Simulation summary

VRuSi [F-43m] was studied in PBEsol, where its V/N equals 15.1 Å³ per atom.

In experiments on Rb4Au6S5 (P-62c), the volume is 28.63 Å³/atom (diffraction). Within PBEsol, trigonal Rb4Au6S5 [P31m, No. 157] is found to have a V/N of 29.7 Å³ per atom.

Within LDA, trigonal TiSiC2 [P3m1, No. 156] (+2.4% biaxial strain in the (0001) plane) is found to have a V/N of 11.3 Å³ per atom.

Within GFN1-xTB (tight binding), trigonal NbW3S7Se [P3m1, No. 156] (+0.8% uniaxial strain along [11-20]) is found to have a V/N of 17.2 Å³ per atom.

orthorhombic MgFeF4 [Cmmm, No. 65] (-2.25% uniaxial strain along [001]) was studied in PET-OMat-S (machine-learned potential), where its V/N equals 12.0 Å³ per atom.

monoclinic SmV4Ni3O12 [C2/m, No. 12] was studied in PBE+U, where its V/N equals 10.4 Å³ per atom.

Within r²SCAN, SnSi7 [Amm2] (-1% biaxial strain in the (001) plane) is found to have a V/N of 21.5 Å³ per atom.

orthorhombic Ca2ZnO3 [Immm, No. 71] (+3.6% biaxial strain in the (001) plane) was studied in PBE, where its V/N equals 13.5 Å³ per atom.

tetragonal ordered Sc0.5Ga0.5N [P-4m2, No. 115] was studied in revPBE, where its V/N equals 13.6 Å³ per atom.

trigonal LiCdCrF6 [P-31c, No. 163] was studied in PBE+U, where its V/N equals 12.6 Å³ per atom.

Experimentally, GdZn (Pm-3m) at ambient pressure has a volume of 23.68 Å³/atom (diffraction). cubic GdZn [Pm-3m, No. 221] (at 4 GPa) was studied in PBE, where its V/N equals 22.0 Å³ per atom.

Within PBE, monoclinic Cr2FeAs12 [P2_1/c, No. 14] is found to have a V/N of 19.5 Å³ per atom.

Within r²SCAN, orthorhombic HfSnO4 [P2_12_12, No. 18] is found to have a V/N of 12.0 Å³ per atom.

Within PBEsol, half-Heusler CoMnSb [F-43m] is found to have a V/N of 15.7 Å³ per atom.

Within MACE-MPA-0 (machine-learned potential), HfZr3O8 [P4/mmm] is found to have a V/N of 11.3 Å³ per atom.

Experiment gives CrN (Fm-3m) a volume of 8.92 Å³/atom (diffraction). hexagonal CrN (chromium nitride) [P-6m2, No. 187] was studied in MS2, where its V/N equals 7.9 Å³ per atom.

trigonal ZrSi5C6 [P31m, No. 157] was studied in PET-OMAD-S+D3(BJ) (machine-learned potential), where its V/N equals 11.0 Å³ per atom.

orthorhombic MgPb2S2Se [Immm, No. 71] (-2.4% biaxial strain in the (001) plane) was studied in LDA, where its V/N equals 22.4 Å³ per atom.

GeSnO3 [Amm2] (at 5 GPa) was studied in PET-OMat-S (machine-learned potential), where its V/N equals 13.3 Å³ per atom.

Within PBE, zincblende Sn0.5Ge0.5 (at 6 GPa) is found to have a V/N of 27.1 Å³ per atom.

orthorhombic Hf3Pt2Si3 [Cmcm, No. 63] was studied in SevenNet-0 (machine-learned potential), where its V/N equals 16.9 Å³ per atom.

Measurements on FeAlO3 (Pna21) find a volume of 9.85 Å³/atom (298 K, diffraction). rhombohedral FeAlO3 [R-3, No. 148] was studied in PBE+U, where its V/N equals 9.6 Å³ per atom.

cubic Zr6NiZn [Pm-3, No. 200] was studied in PBEsol, where its V/N equals 19.4 Å³ per atom.

Within PBEsol, orthorhombic ordered Ta0.5Nb0.5As [Imm2, No. 44] (+2.4% biaxial strain in the (100) plane) is found to have a V/N of 17.6 Å³ per atom.

Within r²SCAN, hexagonal MnCo [P-6m2, No. 187] (+1.5% uniaxial strain along [0001]) is found to have a V/N of 10.2 Å³ per atom.

Within PBE, tetragonal Nb4Pd3P8 [P-4m2, No. 115] (at 3 GPa) is found to have a V/N of 15.1 Å³ per atom.

Within PBE, rhombohedral InBP2 [R3m, No. 160] is found to have a V/N of 18.5 Å³ per atom.

orthorhombic ordered Si0.5Ge0.5 [Amm2, No. 38] was studied in PBE+SOC, where its V/N equals 22.1 Å³ per atom.

In experiments on unstrained TiO2 (P42/mnm), the volume is 10.41 Å³/atom (diffraction). titanium dioxide(B) (-1% uniaxial strain along [010]) was studied in PBEsol, where its V/N equals 11.8 Å³ per atom.

Within LDA, orthorhombic W2ReO9 [Cmmm, No. 65] (+1.5% uniaxial strain along [100]) is found to have a V/N of 13.3 Å³ per atom.

Within PBEsol, monoclinic In2GaN3 [Pm, No. 6] is found to have a V/N of 14.0 Å³ per atom.

tetragonal BaCoCO2 [P4/mmm, No. 123] was studied in PBE, where its V/N equals 13.0 Å³ per atom.